Simulation summary

aluminum indium gallium oxide AlInGa₂O₆ in #164, under biaxial strain of +1% in the (0001) plane; PET-MAD-S 1.6 (machine-learned potential); energy relative to the unstrained cell 2.780 meV/atom; mean in-plane stress, positive in tension 4.054 GPa
Ga$_4$As$_3$Bi in Pmm2, no. 25; RPBE (remark: doubtful); density of states within about 0.2 eV of the Fermi level 0.021 states/eV per atom
LaSnAlTiO6 in F-43m, -3.6% uniaxial strain along [001], other dimensions held; PBE; mean electron effective mass 1.07 m_e
Ti$_3$C$_2$Si in P6$_3$/mmc, no. 194; PET-OMAD-S (machine-learned potential); shear modulus (Hill average) 132.0 GPa; Young's modulus (Hill average) 318.8 GPa; elastic constant C11 332.8 GPa; elastic constant C12 101.0 GPa; elastic constant C13 106.7 GPa; elastic constant C33 340.0 GPa; vs experimental value: shear modulus = 139 GPa, Young's modulus = 340 GPa (298 K)
cadmium zinc sulfide Cd$_2$ZnS$_3$ in I$\bar{4}$m2, no. 119, +1.5% biaxial strain in the (001) plane; PBE; calculated smallest direct gap 1.238 eV
potassium lanthanum tin oxide KLaSn$_2$O$_6$ in P4/mmm, no. 123; MACE-MPA-0 (machine-learned potential); elastic constant C44 72.86 GPa; Poisson's ratio (Hill average) 0.266; longitudinal speed of sound in a polycrystal 6.464 km/s; transverse speed of sound in a polycrystal 3.652 km/s; elastic Debye temperature 504.0 K
SnGeSi$_2$O$_8$ in R3m, no. 160; PBE; lattice constant a 5.594 Å; lattice constant c 27.79 Å; density 2.484 g/cm³; mean distance to the nearest neighbour 1.651 Å
scandium indium gallium selenide Sc$_2$InGaSe$_6$ in R3, no. 146, -2% biaxial strain in the (0001) plane; PBEsol; calculated smallest direct gap 0.380 eV
GeSi$_{11}$ in Pmm2, no. 25, +3% uniaxial strain along [010]; Tersoff (force field); energy relative to the unstrained cell 7.884 meV/atom; uniaxial stress, positive in tension 4.185 GPa
NaCl-type ZrS; r2SCAN; volume 18 Å³/atom; vs experimental value: ZrS (P4/nmm): volume = 19.88 Å³/atom (diffraction)
tantalum titanium carbide Ta$_4$Ti$_3$C$_7$ in Cm, no. 8, -3% biaxial strain in the (001) plane; PBEsol (remark: doubtful); energy relative to the unstrained cell 42.87 meV/atom
scheelite SrWO4 in I41/a, +1.2% uniaxial strain along [001]; HSE06@PBE; calculated smallest direct gap 6.229 eV